Computed values

According to MACE-MPA-0 (machine-learned potential), ScAsRu2O6 [C2/m, monoclinic] has a heat of formation of -1.19 eV atom⁻¹.
At the DFT (LDA) level, La4Ga3FeO12 [P-1, triclinic] shows a net magnetization of 0.25 μB per atom.
According to LDA+SOC, LiMgCoPb [F-43m, cubic] (remark: doubtful) has a net magnetization of 0.00 μB per atom.
At the DFT-PBEsol level, Pd3Cd7 [Im-3m] (remark: doubtful) shows an average DOS within approximately ±0.4 eV of the Fermi level of 0.399 states/eV per atom.
According to r2SCAN-L, Pd2AuSn [Pmmm, orthorhombic] (on the lattice of Pd2CuSn) has an average DOS within approximately ±0.4 eV of the Fermi level of 0.457 states/eV per atom.
According to DFT-HSE06, LaRh2O6 [P-31m, trigonal] (+2.4% biaxial strain in the (10-10) plane, other dimensions held) has a net magnetization of 0.33 μB per atom.
At the DFT-HSE06 level, Mg5Zr3 [I4/mmm, tetragonal] (-4.5% biaxial strain in the (001) plane) shows a volume per atom of 20.9 A^3/atom.
At the DFT-HSE06 level, Zr2FeIr2CoGa2 [P-4m2, tetragonal] shows a calculated bandgap of 0.00 eV.
At the r2SCAN+rVV10 level, trinickel silicide (Ni3Si) [Fm-3m, cubic] shows a heat of formation of -0.38 eV atom⁻¹. In the lab, Ni3Si (Pm-3m) shows a formation enthalpy of -149 kJ/mol, or -0.386 eV/atom (298 K).
According to r2SCAN+rVV10, cobalt thiogallate (CoGa2S4) [P-3m1, trigonal] has an average DOS within approximately ±0.2 eV of the Fermi level of 0.243 states/eV per atom, a spin polarisation in the vicinity of the Fermi level of 99.99 %, a polycrystalline shear modulus in the Voigt-Reuss-Hill approximation of 18.73 GPa, a Hill Young's modulus E_H of 49.55 GPa, an elastic constant C11 of 120.7 GPa and an elastic constant C12 of 55.59 GPa.
According to DFT (LDA), Mo3Mg [Pm-3n, cubic] has a heat of formation of 0.25 eV atom⁻¹.
At the EAM (force field) level, ZrTa4Mo [Amm2, orthorhombic] (+3% biaxial strain in the (010) plane, other dimensions held) shows a strain energy per atom of 39.83 meV/atom and a mean in-plane stress σ_∥ (positive = tensile) of 10.95 GPa.
At the mBEEF level, Pd3Co [P6_3/mmc, hexagonal] (-0.75% biaxial strain in the (0001) plane) shows a net magnetization of 0.80 μB per atom. As measured, unstrained Pd3Co (alloy, Fm-3m) has a saturation moment per atom of 0.85 μB (magnetic induction).
At the GLLB-SC level, Tl2PbBr4 [C2/m, monoclinic] shows a harmonic average of the effective mass of holes over crystal directions of 0.610 mₑ.
At the DFT-HSE06 level, Ni5GeSi [P4/mmm, tetragonal] shows a calculated bandgap of 0.00 eV.
At the DFT-HSE06 level, CsPbCO3F [P-6m2, hexagonal] shows a heat of formation of -1.85 eV atom⁻¹.
At the HISS level, Ta4ReTe10 [Cm] (+2% biaxial strain in the (001) plane) shows a calculated bandgap of 0.00 eV.
According to DFT-PBEsol, In6Al3GaP10 [Pm] (-3% biaxial strain in the (100) plane) has an average electron effective mass of 0.39 mₑ.
At the WC level, LuAgO2 [P6_3/mmc, hexagonal] shows a heat of formation of -2.27 eV atom⁻¹.
According to DFT-r2SCAN, Pb3Sn3S2Te4 [P4mm] has a heat of formation of -0.39 eV atom⁻¹.
At the DFT-PBEsol level, Ni5AgCu4Al2 [Cm] shows an average DOS within approximately ±0.4 eV of the Fermi level of 0.528 states/eV per atom.
At the rVV10+U level, Ag2CuPS4 [I-42m, tetragonal] shows a volume per atom of 20.8 A^3/atom.
According to DFT-r2SCAN, Ti5Co [Cmmm, orthorhombic] has a heat of formation of -0.08 eV atom⁻¹.
According to B3PW91, zinc polonide (ZnPo) [F-43m, cubic] has a calculated bandgap of 0.74 eV.
According to DFT-PBEsol, MnNi6Cu [P4/mmm] has a volume per atom of 10.7 A^3/atom.
According to DFT-r2SCAN, Ba2HfZrF12 [C222, orthorhombic] has a heat of formation of -4.21 eV atom⁻¹.
According to PET-OMat-S (machine-learned potential), Pd8Zn2Pb [C2/m, monoclinic] has a polycrystalline shear modulus in the Voigt-Reuss-Hill approximation of 38.26 GPa, a Hill Young's modulus E_H of 104.9 GPa, a ν_H of 0.371, a polycrystalline longitudinal sound velocity of 4.055 km/s, a polycrystalline shear wave velocity of 1.836 km/s and a Debye temperature (elastic) of 245.6 K.
At the DFT-PBEsol level, CrAu3 [Pm-3m, cubic] shows a net magnetization of 1.12 μB per atom.
At the DFT-r2SCAN level, NbRu3 [P6_3/mmc, hexagonal] shows a density of 11.32 g/cm³, a mean nearest-neighbour (NN) spacing of 2.701 angstrom, an a-axis lattice constant of 5.551 angstrom, a cell parameter along the c axis of 4.353 angstrom and a mean bond length between the Ru site and its 12 nearest neighbours of 2.738 angstrom.
According to DFT-r2SCAN, ordered Sn0.5Ge0.5 [P6_3/mmc, hexagonal] has a volume per atom of 24.1 A^3/atom.
At the PBE0 level, BaSr2CaS4 [Cmmm, orthorhombic] (-3% biaxial strain in the (001) plane, other dimensions held) shows a calculated min. direct gap of 3.803 eV.
According to PET-MAD-S 1.6 (machine-learned potential), PdNiGe2 [P2_1/m, monoclinic] (-1.2% uniaxial strain along [001]) has a volume per atom of 14.7 A^3/atom.